Simulation summary

At the r2SCAN0 level, ZnAl10O16 (space group R3m) (remark: without LO-TO splitting) shows a highest zone-center phonon frequency of 918 cm⁻¹.
According to r2SCAN, Cu2CdSiSe4 (space group Pmn21) (remark: without LO-TO splitting) has a highest zone-center phonon frequency of 412 cm⁻¹.
Measurements on Pb0.5Sn0.5Te (alloy, cubic rocksalt, Fm-3m) find a highest zone-centre phonon of 41.13 cm⁻¹ (300 K, inelastic neutron scattering). According to r2SCAN+rVV10, PbSnTe2 (space group R-3m) (remark: without LO-TO splitting) has a highest zone-center phonon frequency of 111 cm⁻¹.
According to r2SCAN+rVV10, ScInTe3 (space group R3m) (remark: without LO-TO splitting) has a highest zone-center phonon frequency of 241 cm⁻¹.
According to r2SCAN, Ca3BN3 (space group P4/mmm) (remark: without LO-TO splitting) has a highest zone-center phonon frequency of 1723 cm⁻¹.
At the r2SCAN+U level, Ca2TaMoO6 (space group P2_1/c) (remark: without LO-TO splitting) shows a highest zone-center phonon frequency of 805 cm⁻¹.
At the r2SCAN+U level, β-VTeO4 (space group P21/c) (remark: without LO-TO splitting) shows a highest zone-center phonon frequency of 943 cm⁻¹.
According to HSEsol, AgAl3As2Te2 (space group P-4m2) (remark: without LO-TO splitting) has a highest zone-center phonon frequency of 386 cm⁻¹.
At the r2SCAN level, orthorhombic perovskite scandium aluminate (remark: without LO-TO splitting) shows a highest zone-center phonon frequency of 730 cm⁻¹.
At the r2SCAN+rVV10 level, ordered Mg0.5Zn0.5S (space group P-4m2) (remark: without LO-TO splitting) shows a highest zone-center phonon frequency of 356 cm⁻¹.
At the r2SCAN level, ordered Sc0.25Al0.75N (space group Cm) (remark: without LO-TO splitting) shows a highest zone-center phonon frequency of 752 cm⁻¹.
At the HSE06 level, Sc11Nb3O24 (space group P1) (remark: without LO-TO splitting) shows a highest zone-center phonon frequency of 827 cm⁻¹.
According to r2SCAN, Gd2InSbO7 (space group Imma) (remark: without LO-TO splitting) has a highest zone-center phonon frequency of 783 cm⁻¹.
At the r2SCAN level, Sr3GeO5 (space group I4cm) (remark: without LO-TO splitting) shows a highest zone-center phonon frequency of 790 cm⁻¹.